Computed values

Compound & Space group & Case & experiment & Functional & Remark & Calculated VBM–CBM gap [eV] \\
\hline
BN & P-6m2 & - & optical gap = 6.04 eV (deep-UV cryogenic micro-photoluminescence of the exciton) & hybrid DFT (HSE06) & doubtful: the step to a band edge, which was taken from another method's bands, may not hold here & 5.70 \\
rock-salt SrSe & Fm3̄m & (110) slab, 11.0 Å thick film & bulk SrSe (Fm-3m): band gap = 3.81 eV (single crystal, optical spectra) & PBE0@PBE & - & 3.26 \\
monoclinic Fe₂Ni & C2/m & (100) slab, 12.3 Å thick film & - & DFT (r2SCAN) & - & 0.00 \\
orthorhombic ordered W₀.₅Mo₀.₅ & Cmmm & (100) slab, 11.1 Å thick film & - & DFT-PBEsol & - & 0.00 \\